DFT results

- Ge3Si3N8 (space group P-6), -1% [0001] uniaxial strain: HSE06@PBE computed electronic band gap 4.78 eV
- Pb4SnSe5 (space group I4/mmm), +1.6% uniaxial strain along [001]: DFT-r2SCAN computed electronic band gap 0.37 eV
- CdI2-type MgI2: HSE06@PBE computed electronic band gap 4.45 eV
- SiGe (space group Cm), strained +3% in shear between [010] and [001]: GFN1-xTB (tight binding) computed electronic band gap 0.17 eV [experiment: Si0.5Ge0.5 (alloy, amorphous): optical gap = 1.43 eV (film, hydrogenated a-Si,Ge:H, about 50 at.% Ge, magnetron sputtered, Tauc plot)]
- YPd2Si2 (space group I4/mmm), on the lattice of YNi2Si2: DFT-PBE computed electronic band gap 0.00 eV [experiment: unstrained YPd2Si2 (I4/mmm): band gap = 0 eV (a metal, no gap)]
- VBiO4 (space group P-4m2), at a pressure of 20 GPa: DFT-PBE computed electronic band gap 0.00 eV
- Ir3O4 (space group Fd-3m), on the lattice of Co3O4: DFT-PBE computed electronic band gap 0.00 eV
- Ni2CuI6, isolated sheet: DFT-r2SCAN computed electronic band gap 0.00 eV